Computed values

[DFT-PBEsol] hexagonal tungsten dinitride (WN2) (P-6m2), -1% uniaxial deformation along [1-100] (remark: without LO-TO splitting): maximum zone-center phonon frequency (no LO-TO splitting) = 1097 cm-1
[DFT-PBE] PtSe2, sheet (remark: without LO-TO splitting): maximum zone-center phonon frequency (no LO-TO splitting) = 223 cm-1
[SevenNet-0 (machine-learned potential)] rhombohedral ordered Ge0.5Si0.5C (R3m) (remark: without LO-TO splitting): maximum zone-center phonon frequency (no LO-TO splitting) = 743 cm-1
[PET-OMat-S (machine-learned potential)] rhombohedral ordered GaP0.6As0.4 (R3m) (remark: without LO-TO splitting): maximum zone-center phonon frequency (no LO-TO splitting) = 363 cm-1
[PET-OMat-S (machine-learned potential)] CdZnO2 (P3m1) (remark: without LO-TO splitting): maximum zone-center phonon frequency (no LO-TO splitting) = 511 cm-1
[PET-OMat-S (machine-learned potential)] Cd3ZnSe4 (Cmmm) (remark: without LO-TO splitting): maximum zone-center phonon frequency (no LO-TO splitting) = 232 cm-1
[EAM (force field)] cubic TaCo2 (Fd-3m) (remark: without LO-TO splitting): maximum zone-center phonon frequency (no LO-TO splitting) = 424 cm-1
[DFT-PBEsol] aluminum antimonide (AlSb), uniaxial ε_[110] = -2.4%, ε⊥ = 0 (remark: without LO-TO splitting): maximum zone-center phonon frequency (no LO-TO splitting) = 321 cm-1; vs experimental value: unstrained AlSb (F-43m): highest zone-centre phonon = 319 cm⁻¹ (infrared reststrahlen reflectivity)
[SevenNet-0 (machine-learned potential)] orthorhombic RuVO4 (Cmmm) (remark: doubtful: it relaxed to a cell whose proportions differ from the given one's by over 8%; without LO-TO splitting): maximum zone-center phonon frequency (no LO-TO splitting) = 619 cm-1
[DFT-PBE] cubic AuCo4GaS8 (F-43m) (remark: without LO-TO splitting): maximum zone-center phonon frequency (no LO-TO splitting) = 421 cm-1
[MACE-MPA-0 (machine-learned potential)] orthorhombic WIn2B2 (Imm2) (remark: without LO-TO splitting): maximum zone-center phonon frequency (no LO-TO splitting) = 587 cm-1
[DFT-PBE] tetragonal PdCoSi2 (P4/mmm) (remark: without LO-TO splitting): maximum zone-center phonon frequency (no LO-TO splitting) = 353 cm-1